Relaxed structures from a DFT study of SiGe (F-43m) with S on 3.12% of the Si sites (7.3×10²⁰ cm⁻³); ordered alloy, periodic array of neutral dopants, at the undoped r2SCAN lattice

They can include metastable forms, forms that only their symmetry keeps from distorting, and reference structures, such as a clean host or a free molecule. Many lattices were held, and may come from another functional.

A doped cell (32 Ge, 1 S and 31 Si atoms), relaxed in r2SCAN on the undoped crystal's lattice:
64
Lattice="11.0936 0 0 0 11.0936 0 0 0 11.0936" pbc="T T T"
Ge 5.546 0.008 0.016
Ge 2.781 2.772 0.016
Ge 8.357 2.814 0.018
Ge 11.09 5.55 0.003
Ge 5.588 5.584 0.018
Ge 8.323 8.317 0.003
Si 1.381 1.393 1.397
Si 6.98 1.401 1.386
Si 4.175 4.207 1.386
Si 9.671 4.258 1.423
Si 1.388 6.947 1.373
Si 7.032 6.898 1.423
Si 4.167 9.701 1.397
Si 9.721 9.709 1.373
Ge 5.44 2.666 2.738
Ge 11.076 2.814 2.736
Ge 5.588 8.302 2.736
Ge 2.752 5.547 2.773
Ge 11.09 8.317 2.771
Ge 2.742 11.062 2.772
Ge 8.321 11.072 2.773
Ge 8.191 5.418 2.902
Si 9.708 1.401 4.113
Si 4.175 6.934 4.113
Si 9.671 6.898 4.062
Si 4.1 1.326 4.185
Si 1.369 4.157 4.163
Si 1.369 9.689 4.16
Si 6.931 9.689 4.163
S 6.357 3.584 4.736
Ge 11.077 0.008 5.548
Ge 11.076 5.584 5.506
Ge 2.781 8.304 5.548
Ge 8.357 8.302 5.506
Ge 2.75 2.77 5.55
Ge 5.544 11.07 5.55
Ge 8.356 2.666 5.654
Ge 5.44 5.582 5.654
Si 1.372 1.384 6.937
Si 9.708 4.207 6.919
Si 1.381 6.924 6.927
Si 6.98 6.934 6.919
Si 4.157 9.693 6.937
Si 9.697 9.701 6.927
Si 6.908 1.326 6.994
Si 4.1 4.135 6.994
Ge 2.773 -0.001 8.321
Ge 5.544 2.77 8.344
Ge 11.077 2.772 8.313
Ge 8.321 5.547 8.341
Ge 0.007 8.327 8.305
Ge 5.546 8.304 8.313
Ge 2.742 5.548 8.352
Ge 8.322 11.062 8.352
Si 4.157 1.384 9.721
Si 9.697 1.393 9.713
Si 1.369 4.16 9.724
Si 6.931 4.157 9.725
Si 4.167 6.924 9.713
Si 9.721 6.947 9.705
Si 1.388 9.708 9.706
Si 6.934 9.689 9.724
Ge 0.007 0.015 11.087
Ge 2.789 8.327 11.087

A doped cell (32 Ge, 1 S and 31 Si atoms), relaxed in r2SCAN on the undoped crystal's lattice:
64
Lattice="11.0936 0 0 0 11.0936 0 0 0 11.0936" pbc="T T T"
Ge 2.776 2.775 -0.001
Ge 2.777 8.323 -0.001
Ge 8.323 8.322 -0.001
Si 1.395 1.389 1.386
Si 6.951 1.383 1.379
Si 4.158 4.175 1.377
Si 9.72 4.153 1.375
Si 1.387 6.937 1.386
Si 6.924 6.941 1.377
Si 4.164 9.715 1.383
Si 9.712 9.706 1.384
Ge 5.478 2.703 2.701
Ge 8.395 5.619 2.7
Ge 2.776 0 2.772
Ge 0.008 2.776 2.769
Ge 2.772 5.549 2.77
Ge 0.002 8.322 2.772
Ge 5.548 8.327 2.769
Ge 8.324 11.09 2.771
Si 9.715 1.384 4.144
Si 4.155 6.944 4.145
Si 4.157 1.378 4.173
Si 1.391 4.16 4.158
S 6.935 4.161 4.16
Si 9.717 6.941 4.171
Si 1.388 9.709 4.158
Si 6.938 9.705 4.157
Ge 0.003 0.006 5.542
Ge 2.772 2.773 5.547
Ge 0.013 5.55 5.546
Ge 2.774 8.322 5.546
Ge 8.326 8.327 5.547
Ge 5.55 11.084 5.546
Ge 8.393 2.703 5.618
Ge 5.477 5.623 5.617
Si 1.385 1.388 6.933
Si 6.923 1.378 6.939
Si 4.156 4.15 6.938
Si 9.718 4.175 6.938
Si 1.393 6.936 6.934
Si 6.949 6.944 6.94
Si 4.161 9.704 6.933
Si 9.712 9.715 6.93
Ge 2.776 0.002 8.319
Ge 8.323 0 8.32
Ge 0.002 2.775 8.319
Ge 5.548 2.773 8.323
Ge 2.775 5.548 8.319
Ge 8.324 5.549 8.323
Ge 0.001 8.323 8.318
Ge 5.549 8.322 8.32
Si 4.162 1.388 9.709
Si 9.71 1.388 9.701
Si 1.39 4.161 9.705
Si 6.937 4.161 9.703
Si 4.161 6.936 9.701
Si 9.71 6.936 9.708
Si 1.389 9.709 9.706
Si 6.936 9.708 9.706
Ge 0.004 0.006 11.092
Ge 5.553 0.006 11.092
Ge 8.325 2.776 11.087
Ge 0.007 5.552 11.089
Ge 5.55 5.55 11.082
